PET-MAD-S 1.6 (machine-learned potential) predicts that InGaAlP3 (space group P3m1) (remark: without LO-TO splitting) has a top optical phonon of 439 cm-1.
PBE predicts that WTiCGe (space group R3m) has an energy of formation of -0.37 eV/atom.
HSE06@PBE gives pyrite-type magnesium difluoride a theoretical smallest direct gap of 9.672 eV. Experimentally, MgF2 (P42/mnm) has a band gap of 12.2 eV.
r²SCAN gives ordered Ba0.5Ca0.5TiO3 (space group Cm) (on the lattice of BaSrTi2O6) a theoretical band gap of 2.64 eV.
SevenNet-l3i5 (machine-learned potential) gives PbMgSeTe (space group R3m) (remark: without LO-TO splitting) a top optical phonon of 190 cm-1.
r²SCAN predicts that W2MoO9 (space group Cmmm) (-0.75% biaxial strain in the (001) plane) (remark: doubtful) has a hole mass (harmonic mean over directions) of 1.828 m_e.
PET-MAD-S 1.6 (machine-learned potential) gives LaYOsMg (space group F-43m) a bulk modulus of 61 GPa.
PBE predicts that Cu3HgC (space group Pm-3m) (+1.2% biaxial strain in the (001) plane) has a density of 10.25 g/cm³, a mean distance to the nearest neighbour of 2.173 Å, a shortest distance from Cu to its first shell of neighbours of 1.985 Å, a longest distance from Cu to its first shell of neighbours of 2.028 Å and a strain normal to the (001) plane of -0.963 %.
PBE predicts that w-boron nitride has a volume of 6.0 Å³/atom. When BN (F-43m) is measured, the volume is 5.91 Å³/atom (diffraction).
LDA predicts that ordered BaZr0.5Ti0.5O3 (space group P4mm) (-1% uniaxial strain along [100]) has a lowest optical phonon at the zone centre (negative if imaginary) of 91.96 cm⁻¹.
PBE gives ordered Ge0.25Si0.75 (space group P2/m) (+1% uniaxial strain along [100]) (remark: doubtful: the gap is so narrow that the bands may be inverted) a mean electron mass of 0.24 m_e.
SevenNet-l3i5 (machine-learned potential) gives V2HfCN2 (space group P3m1) a lowest optical phonon at the zone centre (negative if imaginary) of -212.8 cm⁻¹.
PBE predicts that ordered Sn0.1Ge0.7Si0.2 (space group R3m) (+0.75% biaxial strain in the (0001) plane) has a strain normal to the (0001) plane of -0.303 %.
vdW-DF-C09 gives ordered Mg0.5Cd0.5S (space group P3m1) (remark: without LO-TO splitting) a top optical phonon of 339 cm-1.
vdW-DF-cx predicts that TaSnPtS6 (space group P3m1) (at 3 GPa) has a volume of 18.8 Å³/atom.
PET-OMAD-S (machine-learned potential) gives SiIn (space group F-43m) an energy of formation of 0.49 eV/atom.